Computed values

## body-centered cubic Ni
LDA results
remark: doubtful: the cell is unstable against strain in DFT
C11: 196.3 GPa
C12: 246.8 GPa
C44: 172.9 GPa

## cubic ZrCoBi (No. 216), under biaxial strain of +4.5% in the (110) plane
PBE results
remark: doubtful
me*: 1.56 m0

## trigonal Ti2Ta3Nb3C4 (No. 156), -0.5% uniaxial deformation along [0001]
PBEsol results
density of states within about 0.4 eV of the Fermi energy: 0.579 states/eV per atom
strain energy: 0.351 meV atom⁻¹
uniaxial stress σ (positive in tension): -1.901 GPa

## trigonal W3MoS6Se2 (No. 156)
PBE+D3(BJ) results
average volume per atom: 18.0 A^3/atom

## Ga6P5As (P3m1)
GFN1-xTB (tight binding) results
average volume per atom: 22.8 A^3/atom

## monoclinic Co3Pd2 (No. 12)
PBEsol results
average volume per atom: 12.2 A^3/atom

## rock-salt SnSb (No. 225)
PBE results
B0: 49 GPa

## Pt
PBE results
C44: 66.29 GPa
Poisson's ratio (Voigt–Reuss–Hill average): 0.396
longitudinal wave velocity of the polycrystalline aggregate: 3.974 km/s
transverse wave speed cT in a polycrystalline solid: 1.652 km/s
Debye temperature from elastic constants: 222.8 K
experiment: C44 = 76 GPa (fcc), Poisson's ratio = 0.39 (298 K, annealed), longitudinal speed of sound = 3.96 km/s (298 K), transverse speed of sound = 1730 m/s (293 K), Debye temperature = 240 K (calorimetric, low-temperature limit)

## GeSe2, sheet, on the lattice of TiSe2
LDA results
E_vac − EF: 5.36 eV

## TaWCo4 (P-6m2)
WC results
remark: doubtful: it includes the strain energy of another functional's geometry
enthalpy of formation: -0.12 eV per atom

## HfZrO4 (Cmmm), +1.6% uniaxial strain along [001], other dimensions held
PBEsol results
mean nearest-neighbour distance: 2.091 Å
minimum first-shell distance around O: 2.080 Å
longest O–neighbour distance in the first coordination sphere: 2.111 Å

## cubic Co3InN (No. 221), +1% uniaxial deformation along [111]
SevenNet-l3i5 (machine-learned potential) results
strain energy: 0.330 meV atom⁻¹
uniaxial stress σ (positive in tension): 0.931 GPa